Calculated properties

- V-Mn-In compound VMnIn2 (P4mm): r2SCAN largest atomic moment 3.63 μB, magnetisation 0.13 T, size of the spin polarisation at Fermi level 5 %
- ordered GaTe0.5Se0.5 (Cm): HSE06 computed least direct gap 1.26 eV; vs experiment: GaTe0.5Se0.5 (alloy, monoclinic, C2/m): band gap = 1.8 eV (nanostructure, photoluminescence)
- Ti3CrMn2C (Fd-3m): r2SCAN magnetic moment 0.34 μB per atom
- Ca2SnS4 (calcium tin sulfide) (I-42d), (101) facet: r²SCAN+rVV10 surface energy 0.60 J/m²
- Mo2C (Pnnm): r2SCAN shear modulus 158 GPa, Young's modulus 404 GPa; vs experiment: Mo2C (Pbcn): shear modulus = 139 GPa (ultrasonic pulse-echo); Mo2C (hexagonal, P63/mmc): Young's modulus = 544 GPa
- NiFe3O5F (C2): the RPA on the spins' coupling (on r²SCAN+U's orbitals) lead of parallel spins by the RPA -196 meV per magnetic atom
- Ti7B3 (titanium boride) (Pmn21): r2SCAN density 4.58 g/cm³, energy above competing phases 11 meV/atom, cohesive energy 5.66 eV/atom, states at Fermi level 0.62 per eV per atom
- CdAs2 (cadmium arsenide) (I4122): r²SCAN+rVV10 magnetic moment 0.00 μB per atom
- ZnIn2As2Te (Imm2): r2SCAN density 5.55 g/cm³, energy above competing phases 12 meV/atom
- Ra2SiO4 (C2/m): r2SCAN density 7.37 g/cm³, energy above competing phases 71 meV/atom, cohesive energy 5.80 eV/atom
- Cu2VS2 (copper vanadium sulfide) (P-3m1): r²SCAN+rVV10 density 5.46 g/cm³, energy above competing phases 183 meV/atom, cohesive energy 4.43 eV/atom
- AgFeS2 (silver iron sulfide) (Pna21): HSE06 computed least direct gap 1.94 eV
- Mg4In14Sb17 (magnesium indium antimonide) (Cm): r²SCAN+rVV10 density 5.29 g/cm³, energy above competing phases 28 meV/atom, cohesive energy 2.84 eV/atom, states at Fermi level 0.19 per eV per atom
- K4MnCl6 (potassium manganese chloride) (R-3c), (01-11) facet: r²SCAN+U+rVV10 (remark: perhaps lowered by a distortion) surface energy 0.36 J/m²
- LiCa2NiN2 (lithium calcium nickel nitride) (P42/mnm): r2SCAN volume 15.1 Å³ per atom
- MgCr2Te4 (magnesium chromium telluride) (Fd-3m): HSE06 computed band gap 0.62 eV
- Zr-Ir-Zn compound ZrIr4Zn (P4/mmm): r2SCAN shear modulus 129 GPa, Young's modulus 333 GPa
- Tc-Os-Al compound Tc4Os3Al (C2/m): r2SCAN density 14.68 g/cm³, energy above competing phases 49 meV/atom, cohesive energy 6.80 eV/atom, states at Fermi level 0.60 per eV per atom
- SrRu2Si (strontium ruthenium silicide) (P21/m): r2SCAN density 5.96 g/cm³, energy above competing phases 66 meV/atom, cohesive energy 5.19 eV/atom, states at Fermi level 0.44 per eV per atom
- SrY2Se4 (strontium yttrium selenide) (C2/m): r2SCAN density 4.47 g/cm³, cohesive energy 5.14 eV/atom; vs experiment: SrY2Se4 (CaFe2O4 type, Pnma): density = 5 g/cm³ (X-ray density)
- Mo2CoAs3 (P63/mmc): r²SCAN+rVV10 largest atomic moment 0.23 μB, magnetisation 0.00 T, size of the spin polarisation at Fermi level 0.00 %
- Zn2SiO4 (Fd-3m): HSE06 computed least direct gap 4.58 eV; vs experiment: Zn2SiO4 (willemite, R-3): band gap = 5.4 eV
- Mo3B2 (molybdenum boride) (P4/mbm): r²SCAN+DMFT at 600 K with a fixed double counting, paramagnetic paramagnet's gap by DMFT 0.0 eV, mass enhancement by DMFT 1.09, electronic heat capacity coefficient γ by DMFT, per formula unit 5.8 mJ/(mol K²), largest instantaneous local moment along one axis by DMFT 1.71 μB, paramagnet's largest lasting local moment along one axis by DMFT 0.07 μB
- B (C2/m), no spin: r2SCAN density 2.46 g/cm³, cohesive energy 6.10 eV/atom; vs experiment: B (phase not stated): density = 2460 kg/m³ (298 K), cohesive energy = 560 kJ/mol (sublimation enthalpy)
- FeBSe3 (C2/m): r2SCAN volume 19.4 Å³ per atom
- CoPd5Ge3 (cobalt palladium germanide) (Amm2), double counting: fixed, bands: pbesol, kelvin: 600: PBEsol+DMFT at 600 K with a fixed double counting, paramagnetic paramagnet's gap by DMFT 0.0 eV, mass enhancement by DMFT 1.55, electronic heat capacity coefficient γ by DMFT, per formula unit 18.3 mJ/(mol K²), paramagnet's largest lasting local moment along one axis by DMFT 0.58 μB, largest instantaneous local moment along one axis by DMFT 1.48 μB
- Ba3Ru2P4 (barium ruthenium phosphide) (P21): r2SCAN density 5.19 g/cm³, energy above competing phases 44 meV/atom, cohesive energy 4.69 eV/atom, states at Fermi level 0.24 per eV per atom
- TiTa4Se2S6 (P63/mmc): r²SCAN+rVV10 magnetic moment 0.00 μB per atom
- Hf-Zr-Ta-Fe compound Hf2ZrTaFe8 (P3m1), (01-13) facet: r2SCAN surface energy 2.62 J/m²
- Sc3AsO6 (P-1): r²SCAN+rVV10 magnetic moment 0.00 μB per atom
- Zr3WOs3Si2 (zirconium tungsten osmium silicide) (P-62m): r2SCAN volume 16.7 Å³ per atom
- Cu5Cr2TiO8 (copper chromium titanium oxide) (C2/m): r²SCAN+U volume 11.3 Å³ per atom